CuAuSn [I4/mmm, #139] | r2SCAN | shear modulus G: 34 GPa | Young's modulus of elasticity: 93 GPa
YNiO3 [Pnma] | r2SCAN | density: 6.19 g/cm3 | decomposition energy ΔEd (compound minus competing phases): -50 meV/atom | cohesive energy per atom: 5.98 eV atom⁻¹ | N(EF): 0.11 per eV per atom
NaGeSbO5 [C2/c, #15] | r2SCAN | formation energy per atom: -1.82 eV atom⁻¹
rock-salt thorium monophosphide | r2SCAN | K0: 117 GPa; vs experiment: bulk modulus 137 GPa (high-pressure X-ray diffraction)
NbV2O6 [P42/mnm, #136] | r2SCAN | density: 5.10 g/cm3 | cohesive energy per atom: 6.40 eV atom⁻¹
BaP3 [C2/m] | HSE06 | calculated energy gap: 1.20 eV
RaMn2As2 [I4/mmm, #139] | the RPA on the volume (on r2SCAN's orbitals) | RPA atomic volume: 24.41 Å^3/atom
AgGa(SO4)2 [C2/m, #12] | r2SCAN+rVV10 | shear modulus G: 33 GPa | Young's modulus of elasticity: 85 GPa
Fe2Co2Ge [R-3m, #166], (10-11) facet | r2SCAN | surface formation energy: 2.18 J/m2
NaLiS [P4/nmm, #129] | HSE06 | calculated energy gap: 4.21 eV
B1 strontium telluride | HSE06 | calculated smallest valence-to-conduction band separation at the same k-point: 3.29 eV | calculated Eg^SOC: 2.19 eV; vs experiment: smallest direct gap 3.6 eV (optical spectroscopy)
YMgCu4 [F-43m, #216] | MS2 | volume per atom: 15.2 Å^3/atom
MgAs2 [I4122, #98] | r2SCAN | density: 3.98 g/cm3 | decomposition energy ΔEd (compound minus competing phases): 46 meV/atom | cohesive energy per atom: 2.91 eV atom⁻¹
chalcopyrite cadmium germanium arsenide | HSE06 | calculated energy gap: 0.44 eV; vs experiment: band gap 0.56 eV (295 K, infrared transmission)
BaSi2O2N2 [Pbcn] | r2SCAN+rVV10 | shear modulus G: 50 GPa | Young's modulus of elasticity: 131 GPa
ScSbTe [Pnma, #62] | HSE06 | calculated energy gap: 0.25 eV
ZnAlSbTe [P3m1, #156] | r2SCAN+rVV10 | shear modulus G: 28 GPa | Young's modulus of elasticity: 72 GPa
HfSe2S [P21/m, #11], (10-2) facet | r2SCAN | surface formation energy: 0.13 J/m2
ordered Ga0.2Al0.8Sb [Imm2, #44] | GW (G0W0 from HSE06) | calculated energy gap: 1.88 eV; vs experiment: Ga0.2Al0.8Sb (alloy, F-43m): band gap 1.49 eV (300 K, cast ingot, p-type 8.6e17 to 2.8e18 cm-3, optical)
NaBaBO3 [C2/m] | diffusion Monte Carlo on cohesion (with LDA's fixed nodes) | E_coh (DMC): 5.659 eV atom⁻¹
cubic manganese hexafluorozirconate [Fm-3m, #225] | PET-OMat corrected by r2SCAN, by heating in classical dynamics | transition temperature Ttr for the first symmetry change of the mean structure (MD, DFT-corrected interatomic potential): 75 K
CaCoF6 [P-1] | r2SCAN+U | calculated smallest valence-to-conduction band separation at the same k-point: 2.21 eV
vanadium(V) oxide (V2O5) [C2/m, #12] | r2SCAN, of the electrons alone, at long wavelengths | index of refraction (n): 2.299 | birefringence: 0.485; vs experiment: V2O5 (Pmmn): refractive index 2.42
Nb4V2Si5 [Ibam, #72], (010) facet | r2SCAN | surface formation energy: 2.15 J/m2